Computed values

Crystal & Space group & System & Method & Remark & Result & measured \\
\hline
Si$_3$Sn & Fmm2 & - & PET-MAD-S 1.6 (machine-learned potential) & - & atomic volume 24.8 Å³ per atom & - \\
Li2ClF & P4/mmm & (110) surface, 7.1 Å film & r²SCAN & doubtful: the cells may differ in a second way, such as a distortion that only some of them made, so their differences needn't come from the stated change & calculated energy band gap 6.98 eV & - \\
AuCsO & I4/mmm & - & GGA-PBEsol & - & Hill-averaged shear modulus G$_H$ 9.88 GPa; E$_{Hill}$ 26.33 GPa; elastic constant C$_{11}$ 45.54 GPa; elastic constant C$_{12}$ 19.21 GPa; elastic constant C$_{13}$ 14.20 GPa; elastic constant C$_{33}$ 49.61 GPa & - \\
ZrTa5C6 & P-3m1 & neutral Ta vacancy (site 2 of 3), 36-atom cell, from the pure elements & r²SCAN & doubtful & ΔE$_f$ 3.98 eV & - \\
BiSb3Se3Te3 & Pm & neutral Bi interstitial, 40-atom cell, from the pure elements & r²SCAN+rVV10 & doubtful: it includes the strain energy of another functional's geometry & ΔE$_f$ 2.48 eV & - \\
NiAs-type nickel bismuthide(10$\bar{1}$0) & - & 3.6 Å slab & GGA-PBEsol & - & workfunction 4.56 eV & - \\
CrN$_5$Ti$_3$Zr(110) & I4mm & 6.4 Å slab & SevenNet-l3i5 (machine-learned potential) & - & surface formation energy 1.21 J/m^2 & - \\
Al$_2$LaO$_6$Y & R32 & neutral missing lanthanum atom ($\mathrm{V_{La}}$), 40 atoms per supercell & GGA-PBEsol & - & avg. 1NN radial relaxation around the defect (+ outward, − inward) 0.075 angstrom; maximum atomic displacement in the host lattice 0.097 angstrom & - \\
magnesium phosphide(11$\bar{2}$0) & P$\bar{3}$m1 & 8.3 Å slab & GGA-PBEsol & - & electron affinity χ 3.47 eV & - \\
AlInP$_2$ & P$\bar{4}$m2 & neutral indium on the aluminum site ($\mathrm{In_{Al}}$), 32 atoms per supercell & HSE06 & doubtful & calculated width of the largest electronic gap close to E$_F$ 2.164 eV & Al0.5In0.5P (alloy, F-43m): smallest direct gap = 2.61 eV (film, 6e+17 carriers per cm³, p-type cladding layer in laser structure, photoreflectance) \\
Ga$_2$SSe & C2/m & isolated sheet, 2L & PBE+D3(BJ) & - & cleaving energy 0.29 J/m^2 & - \\
α-cristobalite SiO2 & P41212 & (001) surface, 8.9 Å film & r²SCAN+D4 & - & calculated minimum vertical band gap 4.193 eV & bulk SiO2 (P42/mnm): optical gap = 8.75 eV (single crystal, 290 K, optical absorption threshold) \\
MoW(100) & Cmmm & 7.9 Å slab & GGA-PBE & - & ⟨d$_{NN}$⟩ 2.666 angstrom; film thickness (nucleus to nucleus) 6.070 angstrom; separation of the closest pair of atoms 2.636 angstrom & - \\
2H-WTe2 & P63/mmc & - & HSE06@PBE & - & calculated minimum vertical band gap 1.533 eV & - \\
HfN$_2$W & P$\bar{6}$m2 & - & GGA-PBE & without LO-TO splitting & maximum zone-center phonon frequency (no LO-TO splitting) 566 cm-1 & - \\
ScZrGa2 & Pmmm & - & PET-OMat-S (machine-learned potential) & - & heat of formation -0.54 eV atom⁻¹ & - \\
α-molybdenum disilicide(110) & - & 9.1 Å slab & GGA-PBE & - & calculated energy band gap 0.00 eV & - \\
rocksalt hafnium nitride(110) & - & 4.8 Å slab & LDA & doubtful: it includes the strain energy of another functional's geometry & surface formation energy 3.51 J/m^2 & - \\
B2 CoFe(110) & - & 6.0 Å slab & GGA-PBE & - & surface formation energy 2.33 J/m^2 & - \\
iron & - & slab cut parallel to the (001) plane, approximately 9 Å thick & LDA (VWN) & - & magnetic moment 2.53 μB/atom & - \\
TaNbP2 & Cm & neutral P vacancy (site 4 of 6), 36-atom cell & r²SCAN & - & DOS within ~0.4 eV of E$_F$ 0.280 states/eV per atom & - \\
filled skutterudite Fe$_4$LaP$_{12}$ & - & neutral missing phosphorus atom ($\mathrm{V_{P}}$), 34-atom cell, chemical potentials of the pure elements & revPBE & doubtful: it includes the strain energy of another functional's geometry & ΔE$_f$ 2.89 eV & - \\
Mg2CdZnO4 & Pmm2 & Bi substituting for Zn, 1 in 4 & r²SCAN & - & cell length a 3.113 angstrom; unit-cell parameter b 4.400 angstrom; unit-cell parameter c 6.453 angstrom; avg. dopant–NN distance (6 neighbors) 2.403 angstrom; atomic volume change ΔΩ/Ω$_0$ 5.711 % & - \\
Ni$_2$Pd$_3$PtSi$_3$(010) & Amm2 & 5.3 Å slab & r²SCAN & - & DOS within ~0.2 eV of E$_F$ 0.298 states/eV per atom & - \\
zincblende cadmium telluride(110) & F$\bar{4}$3m & 14.0 Å slab & GGA-PBE & - & calculated energy band gap 1.14 eV & bulk CdTe (zinc blende, F-43m): band gap = 1.5 eV \\
AlN$_2$Sc & R3m & - & HSEsol & - & calculated energy band gap 4.16 eV & - \\
AlGa$_2$InO$_6$ & R3 & indium-site cadmium ($\mathrm{Cd_{In}}$), 1-in-4 replacement & PBE+D3(BJ) & - & cell spin magnetic moment 1 μB; maximum local spin moment 0.123 μB & - \\
S$_3$SeZn$_4$ & P$\bar{4}$3m & zinc-site gallium ($\mathrm{Ga_{Zn}}$), 1-in-16 replacement & LDA & doubtful: it includes the strain energy of another functional's geometry & substitution energy E$_{sub}$ 1.60 eV & - \\
Ge3C & P3m1 & neutral Ge vacancy (site 2 of 6), 32-atom cell & GGA-PBE & - & DOS within ~0.4 eV of E$_F$ 0.190 states/eV per atom & - \\
cubic Laves phase MgZn$_2$ & - & - & SCAN & - & DOS within ~0.4 eV of E$_F$ 0.247 states/eV per atom & - \\
SnSi3C4 & P-43m & Al substituting for Sn, 1 in 8 & r²SCAN & - & maximum local spin moment 0.042 μB & - \\
KAlSiO4 & P31c & In substituting for Si, 1 in 6 & PBEsol+D3(BJ) & - & cell spin magnetic moment 1 μB; maximum local spin moment 0.157 μB & - \\